Simulation summary

1. GaAlSb2 (R3m), at 0.5 GPa: PBE unit cell dimension a 4.388 Å, lattice parameter c 21.48 Å, calculated density 4.733 g/cm3, mean nearest-neighbour distance 2.685 Å, Sb-site bond length averaged over the 4 nearest neighbours 2.686 Å
2. Pt2Si (P-62m), +1.2% uniaxial strain along [0001]: r2SCAN mean ε_trans -0.429 %
3. CuNi (P-6m2): PBE (remark: doubtful) DOS near EF (about ±0.2 eV) 0.821 states/eV per atom
4. W3MoSe5Te3 (Pm), +5.4% shear strain between [010] and [001]: PBE+D3(BJ) calculated minimum direct energy gap 0.784 eV
5. CrPdO2 (C2/m), +3% [010] uniaxial strain: PBE maximum spin magnetic moment on a single atom 2.647 μ_B, energy relative to the unstrained structure 6.344 meV/atom, tension-positive uniaxial stress 6.078 GPa; vs experiment: unstrained CrPdO2 (delafossite, R-3m): ordered moment 2.2 μB (single crystal, for Cr, 2 K, single-crystal neutron diffraction)
6. BiY2P3 (P-6m2), using the Y2TlP3 cell parameters: PBE (remark: doubtful) DOS near EF (about ±0.2 eV) 0.109 states/eV per atom
7. Sn3Ag2Au3Ni4 (P-3m1): PBEsol ΔHf -0.07 eV per atom
8. TaZrCN (P4/mmm), +1.6% [001] uniaxial strain: WC DOS near EF (about ±0.2 eV) 0.343 states/eV per atom, average vF 8.369 10⁵ m/s